DFT results

[r2SCAN] Si4GeC2Sn in Pm, Pm order with 57% unlike pairs (remark: doubtful: it includes the strain energy of another functional's geometry): total energy minus that of the Pm configuration in which 71% of pairs are unlike = 39.86 meV atom⁻¹
[r2SCAN] tetragonal LaC2 in I4/mmm: atomic volume = 17.1 Å³ per atom [experiment: volume = 16.95 Å³/atom (diffraction)]
[WC] CsCl-type RuGa: atomic volume = 13.5 Å³ per atom [experiment: volume = 13.64 Å³/atom (diffraction)]
[PBE+D3(BJ)] Ga5AlN6 in Cm, no. 8: computed minimum direct band gap = 2.053 eV